Simulation summary

Within PBE+D3(BJ), portlandite (CaH2O2) ((0001) biaxial strain, ε = +1.5%) (remark: without LO-TO splitting) is found to have an ω_max(Γ) of 3717 cm^-1. Experimentally, unstrained CaH2O2 (portlandite, P-3m1) has a highest zone-centre phonon of 3640 cm⁻¹ (powder, FTIR transmittance in KBr pellet).

Within GGA-PBE, rock-salt silver monobromide (remark: without LO-TO splitting) is found to have an ω_max(Γ) of 74 cm^-1. In the lab, it shows a highest zone-centre phonon of 85 cm⁻¹ (25 K, far-infrared reflection).

LiAgCl2 (R-3m) (+1.6% uniaxial strain along [1-100], other dimensions held) was studied in SevenNet-l3i5 (machine-learned potential) (remark: without LO-TO splitting), where its ω_max(Γ) equals 245 cm^-1.

InAl2 (I4/mmm, No. 139) (at 4 gigapascals) was studied in GGA-PBEsol (remark: without LO-TO splitting), where its ω_max(Γ) equals 293 cm^-1.

Within PET-MAD-S 1.6 (machine-learned potential), Ca3CTe (Pm-3m) (-2.25% uniaxial strain along [001], other dimensions held) (remark: without LO-TO splitting) is found to have an ω_max(Γ) of 416 cm^-1.

Within SevenNet-0 (machine-learned potential), Mg2HfSnO6 (P4/mmm, No. 123) (remark: without LO-TO splitting) is found to have an ω_max(Γ) of 840 cm^-1.

ZnTe (zinc telluride) was studied in GGA-PBEsol (remark: without LO-TO splitting), where its ω_max(Γ) equals 182 cm^-1. In experiments on it, the highest zone-centre phonon is 177 cm⁻¹ (zinc blende, single crystal, 300 K, off-resonance Raman).

ZrTiCo2As2 (P-4m2, No. 115) was studied in BLYP (remark: without LO-TO splitting), where its ω_max(Γ) equals 264 cm^-1.

zinc-blende aluminum monophosphide (F-43m, No. 216) was studied in PBE+D3 (remark: without LO-TO splitting), where its ω_max(Γ) equals 435 cm^-1. Experimentally, it has a zone-centre TO phonon of 54.6 meV (300 K).

AuBS2 (P3m1, No. 156) was studied in SevenNet-0 (machine-learned potential) (remark: without LO-TO splitting), where its ω_max(Γ) equals 680 cm^-1.

Within PET-OMat-S (machine-learned potential), RbBa2PCl2 (P-6m2, No. 187) (remark: without LO-TO splitting) is found to have an ω_max(Γ) of 253 cm^-1.

Within PET-OMat-S (machine-learned potential), La2FeCoSi2 (P-4m2, No. 115) (remark: without LO-TO splitting) is found to have an ω_max(Γ) of 374 cm^-1.

Within GGA-PBEsol, cubic NaO3Cl (remark: without LO-TO splitting) is found to have an ω_max(Γ) of 943 cm^-1. In the lab, it shows a highest zone-centre phonon of 984 cm⁻¹ (Raman).

Within PBE+D3(BJ), PAsO4 (Pnma, No. 62) ((001) biaxial strain, ε = -0.8%) (remark: without LO-TO splitting) is found to have an ω_max(Γ) of 1213 cm^-1.

Within GGA-PBEsol, NaCl-type potassium iodide (remark: without LO-TO splitting) is found to have an ω_max(Γ) of 99 cm^-1. In the lab, KI (Fm-3m) shows a highest zone-centre phonon of 101 cm⁻¹ (film, far-infrared transmission).

Within GGA-PBE, ordered Mo0.5W0.5O3 (P4mm, No. 99) (-2.4% equibiaxial strain in (001), other strain components zero) (remark: without LO-TO splitting) is found to have an ω_max(Γ) of 1071 cm^-1.

NiAs-type SnCu (-4.5% strain along [0001], no Poisson relaxation) was studied in LDA (remark: without LO-TO splitting), where its ω_max(Γ) equals 325 cm^-1.

Ge3SiO8 (Cmmm) was studied in GGA-PBEsol (remark: without LO-TO splitting), where its ω_max(Γ) equals 845 cm^-1.

Within SevenNet-0 (machine-learned potential), K4SnTe4 (P-43m) (remark: without LO-TO splitting) is found to have an ω_max(Γ) of 145 cm^-1.

Within GGA-PBE, InN (indium mononitride) (remark: without LO-TO splitting) is found to have an ω_max(Γ) of 538 cm^-1. When InN (F-43m) is measured, the highest zone-centre phonon is 457 cm⁻¹ (film, Raman scattering).

Pt2Al3 (P-3m1) was studied in GGA-PBE (remark: without LO-TO splitting), where its ω_max(Γ) equals 344 cm^-1.

YSiGeNbS8 (I-4m2, No. 119) was studied in LDA (remark: without LO-TO splitting), where its ω_max(Γ) equals 599 cm^-1.

MgScGaC2 (P-4m2, No. 115) was studied in r²SCAN (remark: without LO-TO splitting), where its ω_max(Γ) equals 544 cm^-1.

BiSbSe2Te (R3m) (+2.4% biaxial strain in the (0001) plane) was studied in PBE+D3(BJ) (remark: without LO-TO splitting), where its ω_max(Γ) equals 171 cm^-1. Measurements on unstrained BiSbSe2Te (R3m) find a highest zone-centre phonon of 186.6 cm⁻¹ (5 K, polarised Raman scattering).